- NiCoFe5 (space group Cm, No. 8), under biaxial strain of -4.5% in the (100) plane: r²SCAN lattice constant b 2.714 Å, lattice constant c 6.058 Å, density 8.431 g/cm³, mean distance to the nearest neighbour 2.397 Å, shortest distance from Ni to its first shell of neighbours 2.408 Å, strain normal to the (100) plane 6.343 %
- C8H6Cl2N2 (space group Pca21): r2SCAN+D3(BJ) lattice constant b 5.608 Å, lattice constant c 10.34 Å, density 1.680 g/cm³, mean distance to the nearest neighbour 1.242 Å; vs expt.: a = 13.934, b = 5.64, c = 10.359 Å (293 K, diffraction, on the paper's own axes)
- FeCoSi (space group Pnma), -1.2% biaxial strain in the (010) plane: PBEsol (remark: doubtful: the cells may be in different spin or electronic states, so their differences needn't come from the stated change) lattice constant b 3.705 Å, strain normal to the (010) plane -0.343 %; vs expt.: FeCoSi (Pnma): a = 4.942, b = 3.776, c = 7.172 Å (powder, Guinier X-ray diffraction, on the paper's own axes)
- ordered Zn0.25Hg0.75P2 (space group C2/m, No. 12), under biaxial strain of +1.5% in the (100) plane: r2SCAN+D3(BJ) lattice constant b 6.672 Å, mean distance to the nearest neighbour 2.292 Å, shortest distance from Hg to its first shell of neighbours 2.472 Å, longest distance from Hg to its first shell of neighbours 2.485 Å
- Cu3BaO4 (space group Cmmm, No. 65), under uniaxial strain of -0.75% in the [100] direction: r²SCAN (remark: doubtful: the cells may be in different spin or electronic states, so their differences needn't come from the stated change) lattice constant b 11.03 Å, lattice constant c 3.965 Å, density 5.438 g/cm³, mean distance to the nearest neighbour 2.029 Å, shortest distance from Cu to its first shell of neighbours 1.911 Å, longest distance from Cu to its first shell of neighbours 1.958 Å; vs expt.: Cu3BaO4 (Cmmm): a = 5.54, b = 10.97, c = 3.94 Å (diffraction, on the paper's own axes)
- C22H16N2 (space group P21/c, No. 14), under 1 GPa: HSE06+D3 (remark: doubtful: two programs disagree under rVV10) lattice constant b 7.252 Å, change in volume -7.773 %; vs expt.: C22H16N2 (P21/c): a = 9.059, b = 7.515, c = 12.102 Å (single crystal, 120 K, single-crystal X-ray diffraction, on the paper's own axes)
- C14H22Cl2Cu2N4O2 (space group P-1): r2SCAN+D3(BJ) lattice constant b 8.260 Å, lattice constant c 12.76 Å, density 1.852 g/cm³, mean distance to the nearest neighbour 1.232 Å, shortest distance from N to its first shell of neighbours 1.341 Å, longest distance from N to its first shell of neighbours 1.449 Å
- SnTa2ZrSe8 (space group P2/m, No. 10), under uniaxial strain of +2% in the [010] direction: r2SCAN+rVV10 lattice constant b 3.732 Å
- monoclinic NbTe2, under biaxial strain of -0.5% in the (100) plane: r²SCAN lattice constant b 3.675 Å, lattice constant c 9.558 Å, density 7.021 g/cm³, mean distance to the nearest neighbour 2.749 Å, shortest distance from Te to its first shell of neighbours 2.675 Å, longest distance from Te to its first shell of neighbours 2.931 Å; vs expt.: NbTe2 (C2/m): a = 19.39, b = 3.64, c = 9.38 Å (powder, X-ray diffraction, on the paper's own axes); unstrained NbTe2 (C2/m): density 7.6 g/cm³
- CS2 (space group Cmce, No. 64), under biaxial strain of +1.5% in the (010) plane: HSE06+D3 (remark: doubtful: two programs disagree under rVV10) lattice constant b 5.492 Å, lattice constant c 9.697 Å, strain normal to the (010) plane -0.557 %; vs expt.: CS2 (Cmce): a = 6.344, b = 5.524, c = 8.997 Å (single crystal, 143 K, single-crystal X-ray diffraction, on the paper's own axes)
- C6H18Cl2N2Pd (space group C2/m, No. 12): r2SCAN+rVV10 (remark: doubtful) lattice constant b 8.173 Å; vs expt.: a = 8.929, b = 8.437, c = 7.542 Å (single crystal, 293 K, single-crystal X-ray diffraction, on the paper's own axes)
- PtMn2Sc3Ge3 (space group Amm2, No. 38), non-spin-polarized: r²SCAN (remark: doubtful) lattice constant b 11.71 Å
- C36H30N4 (space group P-1, No. 2): rVV10 lattice constant b 9.381 Å, lattice constant c 10.63 Å, density 1.291 g/cm³, mean distance to the nearest neighbour 1.169 Å, shortest distance from H to its first shell of neighbours 1.088 Å, longest distance from H to its first shell of neighbours 1.102 Å; vs expt.: a = 6.993, b = 9.675, c = 10.909 Å (single crystal, 296 K, single-crystal X-ray diffraction, on the paper's own axes)
- C26H16 (space group P-1, No. 2): r2SCAN+D3(BJ) (remark: doubtful: two programs disagree under rVV10) lattice constant b 7.443 Å; vs expt.: a = 6.292, b = 7.673, c = 16.424 Å (single crystal, 123 K, single-crystal X-ray diffraction, on the paper's own axes)
- N (space group C2/m, No. 12), under 1.5 GPa: HSE06+D3 lattice constant b 4.623 Å, lattice constant c 3.423 Å, density 1.334 g/cm³, mean distance to the nearest neighbour 1.101 Å, shortest distance from N to its first shell of neighbours 1.101 Å, longest distance from N to its first shell of neighbours 1.101 Å; vs expt.: N2 (solid) at ambient pressure: density 1 g/cm³ (25 K, solid nitrogen, rounded value)
- C14H12N2S4 (space group P-1, No. 2), under 4 GPa: rVV10 lattice constant b 8.497 Å, density 1.827 g/cm³, mean distance to the nearest neighbour 1.203 Å, shortest distance from C to its first shell of neighbours 1.083 Å, longest distance from C to its first shell of neighbours 1.470 Å, change in volume -12.96 %
- C3H5N3O8 (space group Cmc21, No. 36): rVV10 (remark: doubtful) lattice constant b 9.449 Å, lattice constant c 5.735 Å; vs expt.: a = 14.046, b = 9.607, c = 5.903 Å (293 K, diffraction, on the paper's own axes)
- C20H20F6O4PS12 (space group P-1, No. 2): r2SCAN+D3(BJ) lattice constant b 8.905 Å, lattice constant c 15.88 Å, density 1.925 g/cm³, mean distance to the nearest neighbour 1.326 Å, shortest distance from O to its first shell of neighbours 1.392 Å, longest distance from O to its first shell of neighbours 1.441 Å; vs expt.: a = 5.781, b = 9.22, c = 15.784 Å (single crystal, 293 K, single-crystal X-ray diffraction, on the paper's own axes)
- C7H3F2N (space group P21/m): r2SCAN+D3(BJ) lattice constant b 7.483 Å, lattice constant c 10.67 Å, density 1.574 g/cm³, mean distance to the nearest neighbour 1.197 Å, β of the conventional cell 93.01 °
- C34H42N6NiS4 (space group P-1, No. 2), under 3 GPa: r2SCAN+D3(BJ) (remark: doubtful: two programs disagree under rVV10) lattice constant b 7.999 Å
- Zn2Co3B2 (space group Cmmm, No. 65): PBEsol (remark: doubtful) lattice constant b 16.75 Å
- C8H8N4O2 (space group P21/c): HSE06+D3 (remark: doubtful: two programs disagree under rVV10) lattice constant b 3.953 Å
- SbNS2F6 (space group C2/m, No. 12), under 4 GPa: HSE06+D3 (remark: doubtful: two programs disagree under rev-vdW-DF2) lattice constant b 6.092 Å, shortest distance from N to its first shell of neighbours 1.469 Å, longest distance from N to its first shell of neighbours 1.469 Å; vs expt.: SbNS2F6 (C2/m): a = 9.74, b = 6.644, c = 5.334 Å (single crystal, 183.2 K, single-crystal X-ray diffraction, on the paper's own axes)
- N2O (space group Pnma, No. 62): HSE06+D3 lattice constant b 5.776 Å, lattice constant c 5.473 Å, density 1.516 g/cm³, mean distance to the nearest neighbour 1.146 Å, shortest distance from O to its first shell of neighbours 1.187 Å, longest distance from O to its first shell of neighbours 1.187 Å; vs expt.: N2O (solid, Pa-3): density 1.605 g/cm³ (78 K)